Lattice constant c, by material and method

Zr5Al3 (I4/mcm)
- experiment: 5.396 Å (W5Si3 type)
- calculated, DFT-r2SCAN: 5.389 Å

SrAgSF (P4/nmm)
- experiment: 9.152 Å
- calculated, DFT-PBEsol: 8.913 Å
- calculated, DFT-r2SCAN: 9.11 Å

Cs2SnCl2I2 (I4/mmm)
- experiment: 18.898 Å
- calculated, DFT-HSE06: 19.31 Å
- calculated, DFT-r2SCAN: 19.11 Å

GdPdCd (P-62m)
- experiment: 3.918 Å (diffraction)
- calculated, DFT-PBEsol: 3.922 Å

HoMn6Sn6 (P6/mmm)
- experiment: 9.018 Å
- calculated, DFT-PBE: 8.977 Å

AgZn2GaSe4 (I-42m)
- experiment: 11.337 Å (polycrystal, powder X-ray diffraction)
- calculated, DFT-HSE06: 11.26 Å
- calculated, DFT-r2SCAN: 11.21 Å

K2AlF5 (P4/mmm)
- experiment: 3.7 Å (K2AlF5-1, Cs2MnF5 type, approximate, rounded value)
- experiment: 3.699 Å (diffraction)
- calculated, DFT-r2SCAN: 3.69 Å
- calculated, DFT-HSE06: 3.707 Å
- calculated, DFT-PBEsol: 3.714 Å

Hf2Ga (I4/mcm)
- experiment: 5.295 Å (Al2Cu type)
- experiment: 5.294 Å (diffraction)
- calculated, DFT-r2SCAN: 5.254 Å
- calculated, DFT-PBE: 5.295 Å
- calculated, DFT-PBEsol: 5.244 Å